DFT results

[MACE-MPA-0 (machine-learned potential)] Sc5InN6 in #65, (001) plane strained biaxially by -3%: cell volume per atom = 11.2 Å³ per atom
[r²SCAN+rVV10] MoCl in #166: cell volume per atom = 17.3 Å³ per atom
[GFN1-xTB (tight binding)] GaAlP2 in Cm, +1% biaxial strain in the (010) plane: cell volume per atom = 22.2 Å³ per atom
[DFT-PBEsol] nickel monosilicide (NiSi) in #59, +1.5% uniaxial deformation along [010]: cell volume per atom = 11.3 Å³ per atom [experimental value: unstrained NiSi (Pnma): volume 12.15 Å³/atom (diffraction)]
[EAM (force field)] fcc copper, pressure: 3 GPa: cell volume per atom = 11.6 Å³ per atom [experimental value: Cu (Fm-3m) at ambient pressure: volume 11.81 Å³/atom (diffraction)]
[DFT-r2SCAN] rock-salt vanadium monohydride in #225: cell volume per atom = 7.5 Å³ per atom
[DFT-r2SCAN] tetragonal zirconia, pressure: 1.5 GPa: cell volume per atom = 11.2 Å³ per atom [experimental value: ZrO2 (P42/nmc) at ambient pressure: volume 11.13 Å³/atom (diffraction)]
[DFT-PBE] Mg3ZnO4 in P-3m1, P-3m1 order with 50% unlike pairs: cell volume per atom = 11.5 Å³ per atom
[SevenNet-l3i5 (machine-learned potential)] SrRuO3 in Pnma, -1% uniaxial strain along [001]: cell volume per atom = 12.6 Å³ per atom [experimental value: unstrained SrRuO3 (Pnma): volume 12.08 Å³/atom (diffraction)]
[DFT-r2SCAN] GaAlNAs in #160: cell volume per atom = 16.6 Å³ per atom
[SevenNet-l3i5 (machine-learned potential)] SnGe3 in #115: cell volume per atom = 26.3 Å³ per atom
[DFT-PBEsol] SiTiN in #31: cell volume per atom = 12.0 Å³ per atom
[SevenNet-0 (machine-learned potential)] cubic SrHfO3 in Pm-3m: cell volume per atom = 14.2 Å³ per atom
[DFT-PBEsol] MnFePd6 in #123: cell volume per atom = 14.2 Å³ per atom
[SevenNet-0 (machine-learned potential)] CsTaSe3 in #186: cell volume per atom = 33.2 Å³ per atom
[PET-MAD-S 1.6 (machine-learned potential)] carbon dioxide (CO2) in #136: cell volume per atom = 10.2 Å³ per atom [experimental value: CO2 (Pa-3): volume 14.82 Å³/atom (150 K, diffraction)]